formula	symmetry	system	experiment	method	remark	result
LuO7Si2Y	C2, monoclinic	on the lattice of YLuGe2O7	-	PBEsol	-	directional harmonic mean hole mass ⟨1/mh*⟩⁻¹ 3.029 m_e
Cu9GeIn2	I4/mmm, tetragonal	I4/mmm order with 67% unlike pairs	-	PET-OMat-S (machine-learned potential)	-	formation energy 0.04 eV/atom
Be2CdS3	Cc, monoclinic	-	-	HSE06	-	mean Cd-site bond distance (CN = 4) 2.507 angstrom
CrNSc3	Pm-3m, cubic	-	-	LDA	not the ground state	net spin moment 0.75 μB/atom
CrFeGaRu	F-43m, cubic	-	-	PET-OMat-S (machine-learned potential)	-	formation energy -0.05 eV/atom
C6H8N10O10	P-1, triclinic	at 6 GPa	C6H8N10O10 (P-1): a = 6.713, b = 6.77, c = 8.138 Å (173 K, X-ray diffraction, on the paper's own axes)	HSE06+D3	-	unit-cell edge length a 6.318 angstrom; lattice constant b 6.431 angstrom; c-axis length 7.610 angstrom; ρ_calc 2.226 g/cm^3; mean nearest-neighbour distance 1.198 angstrom; shortest bond length from H to its first coordination sphere 1.016 angstrom
Cd2SeTe	P-4m2, tetragonal	+3% uniaxial strain along [100]	-	r2SCAN+SOC	-	directional harmonic mean hole mass ⟨1/mh*⟩⁻¹ 0.170 m_e
Co4Fe2MnPt2	P3m1, trigonal	-	-	PBEsol	-	net spin moment 1.61 μB/atom
Ag2AuNi	P4/mmm, tetragonal	at 6 GPa	-	LDA	doubtful: the average over energy may be far from the value at the Fermi level itself, and can even change the other way	mean density of states in a window of roughly ±0.2 eV centred on EF 0.550 states/eV per atom
Ga5Ni2Pt2Ru	P4mm, tetragonal	-	-	LDA	-	mean density of states in a window of roughly ±0.2 eV centred on EF 0.443 states/eV per atom
Ca4Cu5Sn2Zn	Amm2, orthorhombic	-	-	PBEsol	-	mean atomic volume 18.9 Å3/atom
Au9Cu2Mn	P4/mmm, tetragonal	-	-	PBEsol	-	net spin moment 0.37 μB/atom
Mo3W	Fm-3m, cubic	at 5 GPa	-	PBEsol	-	arithmetic mean of the Voigt and Reuss shear moduli 142.4 GPa; Hill Young's modulus EH 370.8 GPa; c11 541.3 GPa; c12 197.4 GPa; c44 125.5 GPa; Voigt-Reuss-Hill Poisson ratio ν_VRH 0.302
ScTi5N6	C2/m	at 8 GPa	-	r²SCAN	-	distance from N to its farthest first-shell neighbor 2.159 angstrom; relative volume change -2.682 %
CrPd2Ag	P4/mmm	at 16 GPa	-	AM05	-	mean density of states in a window of roughly ±0.2 eV centred on EF 0.780 states/eV per atom; average electron speed at the Fermi level 2.989 10⁵ m/s; spin polarisation in the vicinity of the Fermi level 81.28 %; maximum atom-resolved spin moment 3.022 μ_B
AlGaIn2Se4	P1, triclinic	-	-	r²SCAN	-	median photon energy of the optical transitions 3.806 eV